Simulation summary

With PBEsol, we obtain for cristobalite-like BPO₄ (remark: without LO-TO splitting) a maximum zone-center phonon frequency (no LO-TO splitting) of 1098 1/cm.
With PBEsol, we obtain for RuNiCu in P3m1 a ρλ figure of merit for c-axis transport of 9.000 10⁻¹⁶ Ω m².
Calculations on K₂TeCl₃I₃ in R3m with PET-OMat-S (machine-learned potential) yield a ΔH_f of -1.13 eV per atom.
Measurements on PtSi (Pnma) find a volume of 14.79 Å³/atom (diffraction). Calculations on platinum silicide (PtSi) in P2₁3 with r²SCAN yield a volume of 15.0 A^3/atom.